## Pd₄ZnAl₃ in R3
r²SCAN results
volume: 14.4 Å³ per atom

## NaInBi in P4/nmm
r²SCAN+rVV10, for the best-conducting or the mean polarisation results
remark: above a zero of ε1 at 1.16 eV that is too damped to count
energy of the lowest plasmon for the best-conducting or the mean polarisation: 10.62 eV

## tin selenohypodiphosphate in R-3
HSE results
volume: 31.0 Å³ per atom
observed: Sn2P2Se6 (P21/c): volume 25.23 Å³/atom (diffraction)

## Na₄Pd₂O in C2/c
GGA-PBEsol results
shear modulus: 23 GPa
Young's modulus: 61 GPa

## Be₅Si₃ (0 6 1) in Cmcm
r²SCAN results
surface energy: 0.53 J/m²

## Sc₃HfN₄ in I4/mmm
r²SCAN results
bulk modulus: 232 GPa

## Zn₃Si₂O₇ in P2₁, temperature: 300
Boltzmann equation in PET-MAD, on a structure that the potential relaxed and DFT didn't results
mean lattice thermal conductivity at 300 K by the Boltzmann equation in a learned potential: 6.61 W/(m K)
lattice thermal conductivity in its best direction at 300 K by the Boltzmann equation in a learned potential: 8.10 W/(m K)
lattice thermal conductivity in its worst direction at 300 K by the Boltzmann equation in a learned potential: 5.30 W/(m K)
ratio of the best direction's lattice thermal conductivity to the worst's at 300 K by the Boltzmann equation in a learned potential: 1.53
mean lattice thermal conductivity with one isotope of each element at 300 K by the Boltzmann equation in a learned potential: 6.74 W/(m K)
mean width of the phonons, as a share of their frequency, at 300 K by the Boltzmann equation in a learned potential: 1.30 %

## Na₄WO₅ in P2₁/c, temperature: 300
Boltzmann equation in PET-MAD, on a structure that the potential relaxed and DFT didn't results
share of the lattice thermal conductivity that is tunnelling between modes at 300 K by the Boltzmann equation in a learned potential: 19.66 %
share of the heat-carrying phonons' scattering that is by four-phonon collisions at 300 K by the Boltzmann equation in a learned potential: 8.5 %
free path beyond which half of the heat is carried at 300 K by the Boltzmann equation in a learned potential: 20.5 nm
lattice thermal conductivity along a at 300 K by the Boltzmann equation in a learned potential: 2.09 W/(m K)
lattice thermal conductivity along b at 300 K by the Boltzmann equation in a learned potential: 2.64 W/(m K)
lattice thermal conductivity along c at 300 K by the Boltzmann equation in a learned potential: 2.38 W/(m K)

## Na₃AlAs₂ in Ibam, temperature: 300
Boltzmann equation in PET-MAD, on a structure that the potential relaxed and DFT didn't results
share of the lattice thermal conductivity that is tunnelling between modes at 300 K by the Boltzmann equation in a learned potential: 18.55 %
share of the heat-carrying phonons' scattering that is by four-phonon collisions at 300 K by the Boltzmann equation in a learned potential: 15.1 %
free path beyond which half of the heat is carried at 300 K by the Boltzmann equation in a learned potential: 5.8 nm
lattice thermal conductivity along a at 300 K by the Boltzmann equation in a learned potential: 1.11 W/(m K)
lattice thermal conductivity along b at 300 K by the Boltzmann equation in a learned potential: 1.05 W/(m K)
lattice thermal conductivity along c at 300 K by the Boltzmann equation in a learned potential: 1.42 W/(m K)

## YAl₃O₆ in C2/m
r²SCAN results
volume: 10.9 Å³ per atom

## Pb₄MnTi₃O₁₂ in I4mm
r²SCAN results
computed band gap: 1.60 eV

## KNaMg2F6 in Fm-3m
HSE results
computed band gap: 8.86 eV

## molybdenum mononitride in P6₃/mmc
phonons alone in r²SCAN, at 300 K results
mean free path of electrons at 300 K in r2SCAN, with any correction for spin-orbit coupling: 4.5 nm
phonon-limited resistivity at 300 K in r2SCAN, with any correction for spin-orbit coupling: 18.77 μΩ cm

## Li₁₄Mg₄Cd₂ZnSi₇Te₂₈ (1 0 5) in I-4
r²SCAN results
remark: perhaps lowered by a distortion
surface energy: 0.40 J/m²

## γ-lithium iron(III) oxide in I4₁/amd
r²SCAN+U results
bulk modulus: 140 GPa
observed: LiFeO2 (disordered rock salt, Fm-3m): bulk modulus 152.8 GPa (300 K, synchrotron powder XRD)

## SrCr₂O₄ in Pnma
HSE results
magnetic moment: 0.00 μB per atom

## KHfTe₂ in R-3m
r²SCAN results
volume: 31.0 Å³ per atom

## magnesium orthovanadate in R-3m, temperature: 300
r²SCAN results
lattice thermal conductivity along c at 300 K by the Boltzmann equation in r2SCAN: 10.29 W/(m K)
rise in the lattice thermal conductivity in r2SCAN at 300 K with one isotope of each element: 0.8 %

## ZrO2 in Pca21
r²SCAN results
bulk modulus: 205 GPa
observed: ZrO2 (phase not stated): bulk modulus 212 GPa

## HgCdAs₂P₂ in P4₁, temperature: 600, bands: hse06, carriers: electrons, doping: 19
r²SCAN's bands fitted to HSE06's (with spin-orbit coupling) results
band gap of the bands used, in HSE06 with spin-orbit coupling: 1.27 eV

## BaLaNb₂O₃N₃ in Pmc2₁
HSE results
computed least direct gap: 2.56 eV
computed band gap with spin-orbit coupling: 2.53 eV
density: 6.70 g/cm³
energy above competing phases: 7 meV/atom

## Li₂HfPt₃Be₁₂ in Imm2
GGA-PBEsol results
shear modulus: 138 GPa
Young's modulus: 318 GPa

## K₄MgP₁₄ in P2/c, temperature: 300
Boltzmann equation in PET-MAD, on a structure that the potential relaxed and DFT didn't results
mean width of the phonons, as a share of their frequency, at 300 K by the Boltzmann equation in a learned potential: 13.00 %

## Na2YO2 in P-3m1
r²SCAN+rVV10 results
shear modulus: 22 GPa
Young's modulus: 58 GPa

## 2H-CuInO2 in P63/mmc, (10-10) surface
r²SCAN+U results
surface energy: 0.86 J/m²

## L10 ZrHg in P4/mmm
GGA-PBEsol results
formation energy: -0.31 eV per atom

## BaBe8As2P4 in Immm
r²SCAN+rVV10 results
bulk modulus: 83 GPa

## Hf₂(O₂)F₆ in Cmmm
BSE on r²SCAN results
linear dichroism of the O K edge: 18.18 Mb
depth of the O K edge's first peak under the conduction band by the Bethe-Salpeter equation: 4.9 eV

## molybdenum tetrasulfide in Cccm
r²SCAN+rVV10 results
magnetic moment: 0.00 μB per atom

## CsHfO₂F in P4/mmm
r²SCAN+rVV10 results
magnetic moment: 0.00 μB per atom

## cesium orthovanadate in Pnma
r²SCAN results
volume: 23.2 Å³ per atom

## Mg₂In₄Se₃S₅ in P3m1
r²SCAN+rVV10 results
bulk modulus: 38 GPa